Computed values

- MnCoNiCd (F-43m): r2SCAN net magnetic moment μ 1.38 μ_B/atom
- Pd10CoNi (I4/mmm): PBEsol net magnetic moment μ 0.46 μ_B/atom
- ReO3-type TiF3: PBEsol+U net magnetic moment μ 0.25 μ_B/atom
- cubic BaFeO3, at 1.5 GPa: PBEsol net magnetic moment μ 0.69 μ_B/atom [measured: BaFeO3 (cubic perovskite, Pm-3m) at ambient pressure: saturation moment per atom 0.7 μB (powder, in a saturating field, magnetisation)]
- Fe2Si (P-3m1), -0.5% biaxial strain in the (0001) plane: PBEsol net magnetic moment μ 0.67 μ_B/atom
- isoferroplatinum (FePt3), +1.6% biaxial strain in the (001) plane: PBEsol (remark: not the ground state) net magnetic moment μ 1.08 μ_B/atom [measured: unstrained Fe0.25Pt0.75 (alloy, Fm-3m): saturation moment per atom 0.94 μB (4.2 K, magnetization)]
- Mn2FeGa (P4/mmm): AM05 net magnetic moment μ 1.41 μ_B/atom [measured: Mn2FeGa (tetragonal Heusler (D0_22-type), I4/mmm): saturation moment per atom 0.1775 μB (5 K, magnetometry)]
- monoclinic wolframite-type CuWO4, +3% biaxial strain in the (010) plane, other dimensions held: vdW-DF-cx (remark: not the ground state; doubtful: the run may have ended in a false, metastable or unconverged electronic or spin state) net magnetic moment μ 0.00 μ_B/atom
- MgVO3 (Cmcm), +1.6% biaxial strain in the (100) plane: mTASK net magnetic moment μ 0.20 μ_B/atom
- DyRh2PtB (P4/mmm): HSE06 net magnetic moment μ 1.00 μ_B/atom
- FeGeN2 (P63/mmc): HSE06 net magnetic moment μ 0.53 μ_B/atom
- VInO2 (R-3m): MS-B86bl net magnetic moment μ 0.45 μ_B/atom
- Fe2Co3Ge (P-3m1): optB88-vdW net magnetic moment μ 1.64 μ_B/atom
- CoFeB2 (Amm2): WC net magnetic moment μ 0.21 μ_B/atom
- GdCuO2 (P63/mmc), -3% biaxial strain in the (0001) plane: LDA+U net magnetic moment μ 1.75 μ_B/atom
- TaPd2Ni (P4/mmm), -2.4% biaxial strain in the (001) plane: PBEsol net magnetic moment μ 0.03 μ_B/atom
- MnSnS4 (P2/m), +3% shear strain between [010] and [001]: vdW-DF-C09 net magnetic moment μ 0.49 μ_B/atom
- Mn2CoAl (F-43m), +1% uniaxial strain along [001]: WC net magnetic moment μ 1.87 μ_B/atom [measured: unstrained Mn2CoAl (inverse Heusler, F-43m): saturation moment per atom 0.5 μB]
- CoAu2CuSn2 (Immm), +0.75% uniaxial strain along [100]: HSE06 (remark: not the ground state) net magnetic moment μ 0.32 μ_B/atom
- CaTi2Cu3 (P4/mmm): MS1 net magnetic moment μ 0.30 μ_B/atom
- MnRhF6 (R-3), on the lattice of CoRhF6: r2SCAN net magnetic moment μ 0.50 μ_B/atom
- MnGa4 (Im-3m), at 8 GPa: WC net magnetic moment μ 0.00 μ_B/atom
- magnetite (Fe3O4) (Fd-3m), at 10 GPa: r2SCAN (remark: doubtful: the run may have ended in a false, metastable or unconverged electronic or spin state) net magnetic moment μ 2.00 μ_B/atom [measured: Fe3O4 (spinel, Fd-3m) at ambient pressure: saturation moment per atom 0.6 μB]
- FeTe (P63/mmc), on the lattice of PdTe: HISS net magnetic moment μ 1.01 μ_B/atom